Calculated properties

Compound, Space group, Case, Method, Remark, Cell volume per atom [Å³/atom], expt.
rhombohedral ZrTiV3Pt, R3m, -, PET-OMat-S (machine-learned potential), -, 16, -
cubic TiRh7, Fm-3m, -1% biaxial strain in the (110) plane, r²SCAN, -, 14, -
tetragonal Hf6ZrTiN2, P4/mmm, -, r2SCAN+D3(BJ), -, 18, -
Tl2Sc2As2O, I4/mmm, -, r2SCAN+rVV10, -, 23, -
cubic AgSnBi, P-43m, -, PET-OMat-S (machine-learned potential), -, 28, -
rhombohedral La2GeI2, R-3m, at 6 GPa, PET-OMat-S+D3(BJ) (machine-learned potential), -, 31, La2GeI2 (R-3m) at ambient pressure: volume = 37.51 Å³/atom (diffraction)
monoclinic ZrTi3O8, Cm, -, r²SCAN, -, 13, -
cubic ScHfIrCo, F-43m, -, LDA, -, 15, -
monoclinic Ba3Au4In2, C2/m, -, GGA-PBEsol, -, 28, -
orthorhombic Y2ScInN4, Cmmm, -, r²SCAN, -, 13, -
monoclinic KInP2S7, C2, at 1 GPa, GGA-PBEsol, -, 24, KInP2S7 (C2) at ambient pressure: volume = 24.74 Å³/atom (diffraction)
trigonal MoCl6, P-31m, at 2 GPa, PET-OMat-S+D3(BJ) (machine-learned potential), -, 22, -
rhombohedral Pb4S3, R-3m, -, PET-OMat-S (machine-learned potential), -, 28, -
RbYbSe2, R-3m, -0.5% biaxial strain in the (0001) plane, OFR2, -, 28, -
trigonal Ca2In6Cd, P-3m1, -, MACE-MPA-0 (machine-learned potential), -, 27, -
tetragonal La2Ni3ZnSb4, P-4m2, -1% uniaxial strain along [110], GGA-PBEsol, -, 20, -
monoclinic AsOF, P21, started as P21, HSE06+D3(BJ), -, 17, -
3C-Ag, -, -, r²SCAN, -, 17, volume = 16.87 Å³/atom (diffraction)
ZnTe, R-3m, -, LDA, -, 26, ZnTe (F-43m): volume = 28.08 Å³/atom (diffraction)
Ba2Sr2SnGeS8, Pm, -, r²SCAN, -, 28, -
CeZnIn, P63/mmc, +0.75% biaxial strain in the (11-20) plane, r²SCAN, doubtful: it relaxed to a cell whose proportions differ from the given one's by over 8%, 24, -
monoclinic YbFe2O4, C2/m, -, r²SCAN, -, 12, YbFe2O4 (R-3m): volume = 12.33 Å³/atom (diffraction)
rhombohedral Mg4Au3Ga, R-3m, -, PET-OMAD-S (machine-learned potential), -, 17, -
rhombohedral RbNCO, R3m, -, vdW-DF2, -, 23, -